Simulation summary

formula	space group	system	functional	remark	result	observed
LuScB₂O₆	R3̄	under uniaxial strain of +1% in the [0001] direction, other dimensions fixed	CAM-B3LYP	-	lowest optical phonon at the zone centre (negative if imaginary) 143.0 cm⁻¹	-
TiNi₃Pt	Cm	-	SevenNet-l3i5 (machine-learned potential)	-	formation energy -0.50 eV/atom	-
Ti₂TaRe₃	P3m1	-	GGA-PBEsol	-	density of states within about 0.2 eV of the Fermi level 0.638 states/eV per atom; shear modulus (Hill average) 111.1 GPa; Young's modulus (Hill average) 292.1 GPa; elastic constant C11 417.9 GPa; elastic constant C12 178.2 GPa; elastic constant C13 198.1 GPa	-
Ti₂Te	P6₃/mmc	using the Pt₂Te cell parameters	HISS	-	net magnetic moment 0.79 μB/atom	-
Si3Ge2Sn	I-4m2	-	GFN1-xTB (tight binding)	-	lowest optical phonon at the zone centre (negative if imaginary) 50.86 cm⁻¹	-
TiSe₂	P4₂/mnm	-	HSE	-	density of states within about 0.2 eV of the Fermi level 0.051 states/eV per atom	-
kesterite-type Cu₂ZnGeS₄	-	biaxial ε∥ = +3%, (110) plane	HSE	-	theoretical smallest direct gap 1.818 eV; energy relative to the unstrained cell 14.90 meV/atom; mean in-plane stress, positive in tension 4.065 GPa	unstrained Cu2ZnGeS4 (I-4): band gap = 2.25 eV (single crystal, spectroscopic ellipsometry at room temperature)
YScSi	P4/nmm	-	HSEsol	without LO-TO splitting	highest zone-center phonon frequency 279 cm-1	-
CaGa₂Si₂	P3̄m1	using the LaGa₂Si₂ cell parameters	MS-B86bl	-	density of states within about 0.2 eV of the Fermi level 0.329 states/eV per atom	-
LiGaSeS	I2₁2₁2₁	biaxial ε∥ = -0.75%, (001) plane	HSEsol	-	lowest optical phonon at the zone centre (negative if imaginary) 88.16 cm⁻¹	-
LaNiZnGa	R3m	-	r²SCAN	-	resistivity from phonons at 300 K (in the basal plane) 68.19 μΩ cm; resistivity from phonons at 300 K (along c) 203.2 μΩ cm; electron-phonon coupling constant λ 1.578; electrons' mean free path at 300 K 2.179 nm	-
Sr2MgSbAs	Cmc21	-	GGA-PBEsol	-	hole mass (harmonic mean over directions) 0.386 m_e; shear modulus (Hill average) 23.93 GPa; Young's modulus (Hill average) 59.61 GPa; highest zone-centre vibration of the computed cell 256.3 cm⁻¹; energy of mixing from Sr2MgSb2 and Sr2MgAs2 in the Cmc21 structure -4.760 meV/atom; Poisson's ratio (Hill average) 0.245	-
ZnZr₃	Pmm2	-	r²SCAN	doubtful: the average over energy may be far from the value at the Fermi level itself, and can even change the other way	density of states within about 0.2 eV of the Fermi level 0.984 states/eV per atom	-
TaIrPtAl	R3m	-	GGA-PBEsol	doubtful	mean distance to the nearest neighbour 2.709 Å; lattice constant a 4.432 Å; lattice constant c 10.88 Å; mean distance from the Pt site to its 8 nearest neighbours 2.716 Å	-
Mn₂B	I4/mcm	-	BLYP	without LO-TO splitting	highest zone-center phonon frequency 573 cm-1	-
KSe	P6̄m2	-	PBEsol+D3(BJ)	-	theoretical band gap 0.22 eV	-
AuMgCuZn	F4̄3m	-	GGA-PBEsol	-	volume 14.8 Å³/atom	-
SrMg₅N₂Sb₂	I4/mmm	-	HSE	-	mean electron effective mass 0.13 m_e	-
Ca₂VN₃	C2/c	-	r2SCAN+D3(BJ)-ATM	-	formation energy -1.28 eV/atom	-
Y₂NiAg	Amm2	[001]–[100] shear strain: +6.75%	MACE-MPA-0 (machine-learned potential)	-	lowest optical phonon at the zone centre (negative if imaginary) 80.85 cm⁻¹	-
Cs2LiAuF6	I4/mmm	+4.5% shear strain between [110] and [001]	DD-r2SCANH	-	theoretical smallest direct gap 6.331 eV	-
LaZr₂N₃	I4/mmm	-	r²SCAN	-	theoretical band gap 0.00 eV	-
InS	I4/mmm	-	GGA-PBEsol	-	theoretical band gap 0.00 eV	InS (orthorhombic, Pnnm): band gap = 1.9 eV
Hf₂TiZr₆Ag₃	Cmmm	biaxial ε∥ = +3%, (001) plane	r²SCAN	without LO-TO splitting	highest zone-center phonon frequency 211 cm-1	-
LiSr₂CuAs₂	P6̄m2	-	GGA-PBEsol	-	elastic constant C13 27.34 GPa; elastic constant C33 76.51 GPa; elastic constant C44 38.42 GPa; Poisson's ratio (Hill average) 0.195; longitudinal speed of sound in a polycrystal 4.678 km/s; transverse speed of sound in a polycrystal 2.880 km/s	-
Ca₃MgCu₂	P4/mmm	ε_biax = +1% in the (100) plane, all other strains zero	HSE	without LO-TO splitting	highest zone-center phonon frequency 189 cm-1	-
Ba₂LaZrO₆	C2/m	at 4 gigapascals	r²SCAN	-	lowest optical phonon at the zone centre (negative if imaginary) 67.89 cm⁻¹	-
Ti₂Ir	I4/mmm	-	GGA-PBEsol	-	elastic Debye temperature 420.3 K	-
RhNi₄Al₅	P4/mmm	-	LAK	-	volume 12.4 Å³/atom	-
NbCu₃	Pm3̄m	-	SevenNet-0 (machine-learned potential)	-	shear modulus (Hill average) 46.78 GPa; Young's modulus (Hill average) 127.1 GPa; elastic constant C11 208.2 GPa; elastic constant C12 120.1 GPa; elastic constant C44 48.71 GPa; Poisson's ratio (Hill average) 0.358	-
WTaTe4	R3m	-	LDA	-	density of states within about 0.2 eV of the Fermi level 0.527 states/eV per atom	-
Ta₄WRu	P4/mmm	-	TPSS	-	formation energy -0.22 eV/atom	-